Calculated properties

formula; symmetry; experiment; method; mean atomic volume [A^3/atom]
NbTe₃; P2₁/m, No. 11; -; r2SCAN+rVV10; 27.4
Fe₇Al₃; R3̄m, No. 166; -; r²SCAN; 12.2
trigonal Ge₄Sb₂Te₇; -; -; r2SCAN+D4; 28.9
Ca₅Ge₂N₆; C2/c, No. 15; -; r²SCAN; 15.0
BaCdSe2; Pnma; -; HSEsol; 29.1
La₂ZrO₅; Pnma, No. 62; -; r²SCAN; 13.4
La₂SeS₂; P3̄m1, No. 164; -; HSEsol; 27.2
CdI2-type PtSe₂; -; volume = 20.18 Å³/atom (diffraction); HSE06+D3; 19.0